First-principles data

Task: estimate the DFT-PBEsol result for orthorhombic intermetallic W2IrRh3Al2 [Cmmm, No. 65].
Answer: calculated band gap 0.00 eV

Q: What does hybrid DFT (HSE06) give for 2H-ScCuO2 [P63/mmc] (+3.6% shear strain between [1-100] and [11-20])?
A: The calculated band gap is 3.63 eV.
Experimentally, unstrained ScCuO2 (phase not stated) has an optical gap of 3.3 eV.

Q: What does HSEsol give for 1T-PdSe2 [P-3m1] (+2% uniaxial strain along [1-100], other dimensions held)?
A: The calculated band gap is 0.00 eV.
Measurements on unstrained PdSe2 (layered pentagonal, Pbca) find a band gap of 0.5 eV (optical transmission and reflection).

Task: estimate the hybrid DFT (HSE06) result for cubic rhodium nickel platinum germanide (Rh4Ni3PtGe4) [P-43m, No. 215] (under 6 GPa pressure).
Answer: calculated band gap 0.00 eV

Task: estimate the DFT-PBEsol result for monoclinic intermetallic Y2Ni2Ga3 [C2/m, No. 12].
Answer: calculated band gap 0.00 eV

Q: What does DFT-PBEsol give for monoclinic lithium uranium selenide (Li2USe3) [C2/m, No. 12]?
A: The calculated band gap is 0.00 eV.

Task: estimate the hybrid DFT (HSE06) result for triclinic ReTe2Cl12 [P-1, No. 2].
Answer: calculated band gap 2.34 eV

Task: estimate the HISS result for monoclinic ordered NbMo2.5W2.5 [P2/c, No. 13] ((001) plane strained biaxially by +1%).
Answer: calculated band gap 0.00 eV

Q: What does r2SCAN+D3(BJ) give for Al2MgO4 spinel [Fd-3m, No. 227]?
A: The calculated band gap is 6.32 eV.

Task: estimate the MS-PBEl result for tetragonal Cu2EuBaSe2F2 [P4mm, No. 99].
Answer: calculated band gap 0.17 eV

Q: What does HSE06+D3 give for triclinic C3H3N7O3 [P-1, No. 2]?
A: The calculated band gap is 4.43 eV.

Q: What does revM06 give for kesterite SnZnCu2S4?
A: The calculated band gap is 3.19 eV.

Q: What does B1WC give for orthorhombic SnSSe [Pmn2_1, No. 31]?
A: The calculated band gap is 1.60 eV.
Experimentally, SnSSe (alloy, P-3m1) has a band gap of 1.59 eV (nanostructure, diffuse reflectance).

Q: What does HSE06@PBE give for trigonal AlBaGeH [P3m1, No. 156] (+1.5% uniaxial deformation along [0001])?
A: The calculated band gap is 1.18 eV.

Q: What does DFT (r2SCAN) give for rhombohedral intermetallic PtPd2Ni4 [R3m, No. 160] (spin-unpolarized)?
A: The calculated band gap is 0.00 eV.

Task: estimate the rev-vdW-DF2 result for hexagonal MoPt2S4Se2 [P-6m2, No. 187].
Answer: calculated band gap 0.00 eV